compound; symmetry; lab value; theory; formation enthalpy [eV/atom]
La2RhPtP2; P-6m2; -; r2SCAN; -1.47
Ba2Pd2Si; Fdd2; -; r2SCAN; -0.68
Mo2RuAl; Immm; -; r2SCAN; -0.32
Ag10Ge3S11; P-1; -; r2SCAN; -0.27
RhGa3; Cmcm; RhGa3 (P42/mnm): formation enthalpy -179.6 kJ/mol (powder, high-temperature direct synthesis calorimetry); r2SCAN; -0.45
CaLa4Te5; I4/mmm; -; r2SCAN+rVV10; -1.84
Co2Pt; Pnma; -; r2SCAN; -0.08
CaMg9Pd3; C2/m; -; r2SCAN; -0.37
La2YAlC; P4/mmm; -; r2SCAN; -0.33
PdC6N4H8Cl2; P-1; -; r2SCAN+rVV10; -0.14
Li2SnCl6; P-31m; -; r2SCAN+rVV10; -1.65
Rb3MnCl7; P4/mbm; -; r2SCAN+U+rVV10; -1.73
Pd3Cu3Al2; Pmmm; -; r2SCAN; -0.50
Sr2AgGa3Al4; P-4m2; -; r2SCAN; -0.39
V5Cr5P6; Amm2; -; r2SCAN; -0.59
ZrCo4Al8; I4/mmm; -; r2SCAN; -0.47
HfCo4Zn; F-43m; -; r2SCAN; -0.18
Rh2Pd2SbAs; P4mm; -; r2SCAN; -0.47
Sr2CaAg; P4mm; -; r2SCAN; -0.11
Sr8InSn2; C2/m; -; r2SCAN; -0.48
K2PaTiTe4; P2/m; -; r2SCAN+rVV10; -1.13
Sc5Pt2Ga5; C2/m; -; r2SCAN; -0.87
CrCoNi6; Amm2; -; r2SCAN; 0.04
In3IBr2; I4/mmm; -; r2SCAN+rVV10; -0.59
CuSn(PO4)2; P21/m; -; r2SCAN+U; -2.08
Ba2PbAs2O6; R-3m; -; r2SCAN; -2.07
Sc12Cu5In; Immm; -; r2SCAN; -0.23
PdGa2Sn; P21/m; -; r2SCAN; -0.20
Sc3IrGa3Ge2; P-62m; -; r2SCAN; -0.85
BaCm2O4; Pnma; -; r2SCAN; -3.32
Nb3Ni5Sb5; C2; -; r2SCAN; -0.37
Mg4Ni2GaAl; P-6m2; -; r2SCAN; -0.24